compound  symmetry  functional  remark  result  measured
InPt4Eu  F-43m, No. 216  r2SCAN meta-GGA  -  bulk modulus K 160 GPa  -
PdCs2As2  Cmcm, No. 63  HSEsol  -  theoretical minimum direct band gap 1.85 eV; crystallographic density Dx 5.25 g/cm³; energy relative to the most stable decomposition products -104 meV atom⁻¹  -
FeHfB2O6  P-1, No. 2  r2SCAN+U  the magnetic order is undecided  total magnetic moment per atom 0.00 Bohr magnetons per atom  -
3R-TaS2  R3m, No. 160  r2SCAN+rVV10  -  crystallographic density Dx 6.90 g/cm³; DOS at the Fermi level 0.59 per eV per atom  TaS2 (β, hexagonal): density 7.05 g/cm³
HgRbF3  C2/m, No. 12  r2SCAN+rVV10  -  crystallographic density Dx 5.98 g/cm³; cohesive energy 2.96 eV per atom  -
BeSrO2  I-42d, No. 122  GGA-PBE  -  cell volume per atom 11.5 Å3/atom  -
InAu  P63/mmc, No. 194  r2SCAN meta-GGA  -  G-modulus 11 GPa; Young's modulus 30 GPa  -
Mn2CuNaO6  P63/mcm, No. 193  r2SCAN+rVV10  -  crystallographic density Dx 4.13 g/cm³; energy relative to the most stable decomposition products 22 meV atom⁻¹; cohesive energy 4.65 eV per atom  -
NaBaAgC4  R3m  r2SCAN meta-GGA  -  cell volume per atom 27.1 Å3/atom  -
Fe2Mn3B2  C2/c, No. 15  r2SCAN meta-GGA  -  formation energy per atom -0.11 eV per atom  -
CdPt3  Cmmm, No. 65  r2SCAN meta-GGA  -  cell volume per atom 16.0 Å3/atom  -
Co7La2O2S8  P-4m2, No. 115  r2SCAN meta-GGA  -  site magnetic moment (max.) 2.25 Bohr magnetons; saturation magnetization 0.00 T; min(E_non-FM) − EFM -173 meV per magnetic atom  -
RuCoBa2O6  P63mc, No. 186  r2SCAN meta-GGA  -  cell volume per atom 13.1 Å3/atom  -
MgCs3Cl5  I4/mcm, No. 140  HSE06 hybrid DFT  -  theoretical Eg 5.99 eV  -
Ga8Ni3Lu3  Immm, No. 71  r2SCAN meta-GGA  -  crystallographic density Dx 9.17 g/cm³; energy relative to the most stable decomposition products 19 meV atom⁻¹; cohesive energy 4.14 eV per atom; DOS at the Fermi level 0.35 per eV per atom  -
BaSiF6  R-3, No. 148  HSE06 hybrid DFT  -  theoretical Eg 10.51 eV  -
YSc2Ge  P4/mmm  r2SCAN meta-GGA  -  total magnetic moment per atom 0.00 Bohr magnetons per atom  -
Fe3Mo2Si  P63/mmc, No. 194  r2SCAN meta-GGA  -  crystallographic density Dx 8.44 g/cm³; energy relative to the most stable decomposition products 23 meV atom⁻¹; cohesive energy 5.17 eV per atom; DOS at the Fermi level 0.50 per eV per atom  -
AuHg2AgO4  P-1, No. 2  vdW-DF3-opt2  -  cell volume per atom 15.6 Å3/atom  -
Pt2Pd3La  Amm2, No. 38  r2SCAN meta-GGA  -  total magnetic moment per atom 0.00 Bohr magnetons per atom  -
MnNaCl4  Fdd2, No. 43  r2SCAN meta-GGA  -  crystallographic density Dx 2.52 g/cm³; energy relative to the most stable decomposition products 26 meV atom⁻¹; cohesive energy 3.16 eV per atom  -
TiLaAsO  P4/nmm, No. 129  r2SCAN meta-GGA  -  total magnetic moment per atom 0.00 Bohr magnetons per atom  -
Li3BO3  P63/m  r2SCAN meta-GGA  -  cell volume per atom 10.6 Å3/atom  Li3BO3 (P21/c): volume 8.74 Å³/atom (diffraction)
Ta3Te  Pm-3n, No. 223  GGA-PBE  -  formation energy per atom 0.08 eV per atom  -